HSE06 hybrid DFT run on wurtzite ZnO (P63mc), (10-10) surface, 11.2 Å film finished: calculated smallest direct gap = 2.488 eV [lab value: bulk ZnO (wurtzite, P63mc): band gap = 3.37 eV]
DFT (PBEsol) run on ZrHf3Cu2 (Cm, no. 8) finished: cell volume per atom = 18.4 A^3/atom
optB88-vdW run on HfSSe (P3m1, no. 156), zirconium at the hafnium position (Zr_Hf) (site 4 of 5), 1 of 15 replaced (remark: doubtful: it includes the strain energy of another functional's geometry) finished: substitution energy = -0.07 eV
DFT (PBEsol) run on hafnium(IV) sulfide, antimony at the sulfur position (Sb_S) in a sheet, with 7.14% antimony (remark: doubtful: the moment doesn't fit the electron count, so bands are partly filled on this k-mesh) finished: net spin magnetization integrated over the cell = 0.555 μ_B, highest spin moment of any atom = 0.122 μ_B
LAK run on Sn3Ge4C3 (Cm, no. 8) (remark: doubtful) finished: mean density of states in a window of roughly ±0.4 eV centred on E_F = 0.067 states/eV per atom
DFT (PBE) run on (010) ZrCs2PAs surface (Immm, no. 71), 5.3-Å-thick slab finished: average nearest-neighbor distance = 2.927 Å, distance between the top and bottom atomic planes of the slab = 4.540 Å, shortest interatomic distance = 2.467 Å
PBE0 run on lanthanum lutetium oxide (P3m1, no. 156) finished: calculated widest gap in the density of states around E_F = 6.112 eV, calculated energy separation between the highest filled and lowest empty states = 6.112 eV [lab value: LaLuO3 (Pnma): optical gap = 5.6 eV (at an unstated temperature, on a single crystal)]
DFT (PBEsol) run on PdCo3 (P-6m2, no. 187), platinum at the palladium position (Pt_Pd), with 25% platinum finished: mean density of states in a window of roughly ±0.4 eV centred on E_F = 0.983 states/eV per atom, spin polarization around the Fermi energy = -58.61 %, net spin magnetization integrated over the cell = 21.3 μ_B, highest spin moment of any atom = 1.749 μ_B
DFT (PBEsol) run on Ba2LaCu3O6 (P4/mmm), K substituting for Ba, 1 in 4 finished: substitution energy = 3.26 eV
DFT (PBEsol) run on Sn2SeS3 (P1, no. 1) finished: cell volume per atom = 28.3 A^3/atom
r2SCAN meta-GGA run on titanium(III) nitride (I4/mmm, no. 139), fluorine at the nitrogen position (F_N), 1-in-16 doping, with +0.75% equibiaxial strain parallel to (001) finished: substitution energy = -0.46 eV
r2SCAN meta-GGA run on Ga6InAs2Sb5 (R3m, no. 160), neutral arsenic self-interstitial (As_i), supercell size: 42 atoms, reference: pure elements finished: formation enthalpy = 2.22 eV
DFT (PBEsol) run on (100) PbFCl-type barium hydride chloride surface, 10.9-Å-thick slab finished: distance between the top and bottom atomic planes of the slab = 8.741 Å, shortest interatomic distance = 2.505 Å
r2SCAN meta-GGA run on Zr3TiPt4Si4 (Pm) finished: unit cell dimension a = 6.569 Å, cell parameter along the b axis = 3.883 Å, c lattice constant = 7.513 Å
DFT (PBEsol) run on Mo3WN4 (P-6m2, no. 187), neutral nitrogen self-interstitial (N_i), supercell size: 32 atoms, reference: pure elements finished: formation enthalpy = 2.99 eV
DFT (PBE) run on Ni2CoMn (Pmmm, no. 47) finished: cell volume per atom = 11.5 A^3/atom
r2SCAN meta-GGA run on (11-20) Cu2AgCo surface (P-6m2, no. 187), 5.2-Å-thick slab (remark: doubtful: it includes the strain energy of another functional's geometry) finished: surface energy σ = 1.44 J m⁻²
r2SCAN meta-GGA run on Na2CdPb (F-43m), neutral Cd-on-Pb antisite, 32-atom cell, from the pure elements finished: formation enthalpy = 0.32 eV
r2SCAN meta-GGA run on TiVFe2 (P4/mmm), Sc substituting for Ti, under +1% of biaxial strain in the (001) plane, 25% Sc (remark: doubtful) finished: mean density of states in a window of roughly ±0.4 eV centred on E_F = 0.647 states/eV per atom, spin polarization around the Fermi energy = 28.76 %, net spin magnetization integrated over the cell = 3.081 μ_B, highest spin moment of any atom = 1.440 μ_B
DFT (PBE) run on Ru2GeSi, (100) film, ca. 10 Å thick, outermost germanium exchanged for lead finished: E_vac − E_F = 4.03 eV
DFT (PBE) run on HfZrMo4 (F-43m), V substituting for Hf, 1 in 4 finished: unit cell dimension a = 7.563 Å, doped-site bond distance d_avg, averaged over the 16 nearest neighbours = 3.152 Å, lattice volume change on a per-atom basis = -1.197 %
r²SCAN+D3(BJ) run on (100) Al2Ga surface (C2/m, no. 12), 14.0-Å-thick slab (remark: doubtful: it includes the strain energy of another functional's geometry) finished: surface energy σ = 0.88 J m⁻²
DFT (PBE) run on (100) AlIn4P5 surface (Imm2, no. 44), 4.1-Å-thick slab finished: valence band maximum below the vacuum level = 5.54 eV
SevenNet-0 (machine-learned potential) run on (11-20) Y2OTe2 surface (P-6m2, no. 187), 8.0-Å-thick slab finished: surface energy σ = 0.24 J m⁻²
HSE06@PBE run on common salt, neutral chlorine vacancy (V_Cl), 32 atoms per supercell finished: calculated widest gap in the density of states around E_F = 4.753 eV, calculated energy separation between the highest filled and lowest empty states = 0.848 eV, net spin magnetization integrated over the cell = 1 μ_B, highest spin moment of any atom = 0.014 μ_B [lab value: undoped NaCl (Fm-3m): band gap = 8.8 eV (single crystal, approximate, from Wannier-Mott exciton series limit)]
DFT-LDA run on ZrTiN2 (P4/mmm, no. 123), neutral nitrogen vacancy (V_N) (next to 2 Ti and 4 Zr), 32 atoms per supercell finished: mean density of states in a window of roughly ±0.4 eV centred on E_F = 0.441 states/eV per atom
DFT (PBEsol) run on TiCu2Cs2Se4 (P42/mcm, no. 132), manganese at the copper position (Mn_Cu), 1 of 8 replaced finished: calculated widest gap in the density of states around E_F = 0.484 eV, calculated energy separation between the highest filled and lowest empty states = 0.338 eV
revPBE run on AlRe2 (I4/mmm, no. 139), manganese at the rhenium position (Mn_Re), 1 of 18 replaced finished: mean density of states in a window of roughly ±0.4 eV centred on E_F = 0.452 states/eV per atom
WC run on (11-20) In2CTe surface (R3m, no. 160), 3.9-Å-thick slab (remark: doubtful: it includes the strain energy of another functional's geometry) finished: surface energy σ = 0.50 J m⁻²
DFT (PBE) run on Pt2Si3 (P63/mmc, no. 194) finished: mean density of states in a window of roughly ±0.4 eV centred on E_F = 0.295 states/eV per atom
DFT (PBE) run on Au2Pd (I4/mmm, no. 139), neutral palladium vacancy (V_Pd), 27 atoms per supercell finished: mean density of states in a window of roughly ±0.4 eV centred on E_F = 0.432 states/eV per atom
DFT (PBEsol) run on Ta5SbAs3 (Cm, no. 8) finished: cell volume per atom = 18.5 A^3/atom